Computed values

Within rev-vdW-DF2, OsO4 (I-42m) is found to have a cell volume per atom of 16 Å^3/atom. Experiment gives OsO4 (C2) a volume of 16.43 Å³/atom (diffraction). Within r2SCAN+rVV10, monoclinic ordered HgTe0.375Se0.625 (No. 8) is found to have a cell volume per atom of 30 Å^3/atom. monoclinic LaAlSe2 (No. 8) (at a pressure of 6 GPa) was studied in DFT (PBEsol), where its cell volume per atom equals 22 Å^3/atom. orthorhombic LaMn2Ge2N (No. 65) was studied in PET-OMat-S (machine-learned potential), where its G_VRH equals 52.99 GPa, its Young's modulus (Voigt–Reuss–Hill average) equals 133.8 GPa, its Poisson's ratio (Voigt–Reuss–Hill average) equals 0.262, its speed of sound (longitudinal, polycrystalline) equals 4.806 km s⁻¹, its polycrystalline shear wave velocity equals 2.728 km s⁻¹ and its θ_D from elastic constants equals 359.4 K. Within HSE06 hybrid DFT, monoclinic ordered K0.5Rb0.5CdRuCl6 (No. 5) is found to have a largest local magnetic moment (spin contribution) of 0.879 μB. Within BEEF-vdW, M'-LuTaO4 (+2% (100) biaxial strain, out-of-plane dimension fixed) (remark: doubtful) is found to have a hole conductivity effective mass (directional harmonic mean) of 1.962 m0. tetragonal Na2TlNbO4 (No. 121) was studied in DFT (PBEsol), where its electron band mass equals 0.64 m0. rhombohedral LuAlB2O6 (No. 148) (+2.4% biaxial strain parallel to (0001)) was studied in MACE-MPA-0 (machine-learned potential), where its cell volume per atom equals 10 Å^3/atom. Within PET-MAD-S 1.6 (machine-learned potential), rhombohedral ordered CdS0.4Se0.2Te0.4 (No. 166) is found to have a frequency of the lowest Γ-point optical mode (negative values denote imaginary frequencies) of 36.41 cm^-1. Within DFT (PBEsol), monoclinic ordered In0.5Ga0.5TaO4 (No. 8) is found to have a hole conductivity effective mass (directional harmonic mean) of 2.909 m0. monoclinic LiLu2NbO6 (No. 14) (+1.6% biaxial strain parallel to (010)) was studied in r2SCAN meta-GGA, where its cell volume per atom equals 12 Å^3/atom. Within HSE03, Mn4AlC2As (P-6m2) (spins ferromagnetic) is found to have a calculated bandgap of 0.0 eV.